| crystal | space group | case | theory | remark | formation energy [eV atom⁻¹] | observed |
|---|---|---|---|---|---|---|
| TiTa7 | P2/m | - | SevenNet-0 (machine-learned potential) | - | 0.0 | - |
| ScLuO3 | R-3c | - | DFT-PBE | - | -3.4 | - |
| PtPdNi2 | R3m | - | PET-OMat-S (machine-learned potential) | - | 0.0 | - |
| NaAuB2Te4 | I422 | - | PET-OMat-S (machine-learned potential) | - | 0.1 | - |
| PbBi2SnO6 | R3 | - | MACE-MPA-0 (machine-learned potential) | - | -1.4 | - |
| AuAlTeSe | Pmm2 | - | PBE+D3(BJ) | - | -0.2 | - |
| CdZnAsCl | P3m1 | - | SevenNet-0 (machine-learned potential) | doubtful: it includes the strain energy of another functional's geometry | -0.4 | - |
| CdHg5Se6 | Pm | - | revTPSS | doubtful: it includes the strain energy of another functional's geometry | -0.2 | - |
| ordered Zr0.5Ti0.5C | P-6m2 | - | PET-OMAD-S (machine-learned potential) | - | -0.8 | - |
| MgYCr3O8 | Cm | - | PBE+U | - | -2.6 | - |
| TmCrSi | Pnma | - | DFT-PBE | - | -0.4 | - |
| TmCoSi | Pnma | - | DFT-PBE | - | -0.8 | - |
| Ba3Ti2SnO9 | Cmm2 | - | SevenNet-l3i5 (machine-learned potential) | - | -2.8 | - |
| ordered Al0.5In0.5N | R-3m | - | PET-OMat-S (machine-learned potential) | - | -0.4 | - |
| β-Si3N4 | P63/m | started as P63 | MACE-MPA-0+D3(BJ) (machine-learned potential) | - | -1.3 | formation enthalpy = -828 kJ/mol (powder, 298.15 K, fluorine combustion calorimetry) |
| Al3SbAs2 | I-4m2 | - | PET-OMat-S (machine-learned potential) | - | -0.3 | - |
| GeHfO3 | Pm-3m | - | DFT-r2SCAN | - | -2.3 | - |
| Cs2CuInI6 | Fm-3m | - | WC | doubtful: it includes the strain energy of another functional's geometry | -1.1 | - |
| δ-tantalum nitride | - | - | PET-MAD-S 1.6 (machine-learned potential) | - | -1.0 | TaN (hexagonal): formation enthalpy = -251 kJ/mol, or -1.3 eV/atom (298 K) |
| GeSc3SbS7 | P3m1 | - | DFT-r2SCAN | doubtful: it includes the strain energy of another functional's geometry | -1.4 | - |
| Mg2HgPAs | P3m1 | - | PET-OMAD-S (machine-learned potential) | - | -0.4 | - |
| GeBiSbTe4 | I-4m2 | - | MACE-MPA-0 (machine-learned potential) | - | -0.1 | - |
| YbPbTe2 | R-3m | - | DFT-PBE | - | -1.0 | - |
| NaAg4Bi2 | R-3m | - | MACE-MPA-0 (machine-learned potential) | - | -0.1 | - |